First-principles data

Formula, Space group, System, Method, Remark, Result, expt.
ordered SrRu₂SiAs₀.₅P₀.₅, Amm2, uniaxial strain ε = -3% along [010], r2SCAN+D3(BJ), -, volume per atom 17.7 Å^3/atom, -
AlIn₂NSb₂, P3m1, pressure: 6 GPa, HSE12s, -, volume per atom 23.5 Å^3/atom, -
AuIn₂Ni, P3̄m1, -, OFR2, -, mean density of states in a window of roughly ±0.2 eV centred on EF 0.419 states/eV per atom; average electron speed at the Fermi level 8.591 10⁵ m/s, -
InOY₃, Pm3̄m, keeping the Y₃AlO lattice, optB86b-vdW, -, mean density of states in a window of roughly ±0.2 eV centred on EF 0.540 states/eV per atom, -
BaGa4Ge3, P4/mmm, -, SG4, -, mean density of states in a window of roughly ±0.2 eV centred on EF 0.339 states/eV per atom, -
LiNa₂O₉, Imm2, -, SevenNet-0 (machine-learned potential), doubtful: it relaxed to a cell whose proportions differ from the given one's by over 8%, E_f -0.64 eV per atom, -
Fe6SnGe, P4/mmm, -, r²SCAN, without LO-TO splitting, top zone-centre optical mode 285 cm-1, -
O₂Se, Fdd2, -, HSE06, -, volume per atom 14.4 Å^3/atom, "O2Se (P42/mbc): volume 14.58 Å³/atom (139 K, diffraction)"
AlRhTi₂, P4/mmm, -, AM05, without LO-TO splitting, top zone-centre optical mode 365 cm-1, -
Ru₅Ta, Cmmm, -, MACE-MPA-0 (machine-learned potential), without LO-TO splitting, top zone-centre optical mode 195 cm-1, -
CsCl-type InRh, Pm3̄m, -, HSE03, without LO-TO splitting, top zone-centre optical mode 173 cm-1, -
Ge₄N₈PbSi, R3m, -, evGW@r2SCAN, -, "theoretical direct gap Eg,dir 2.113 eV", -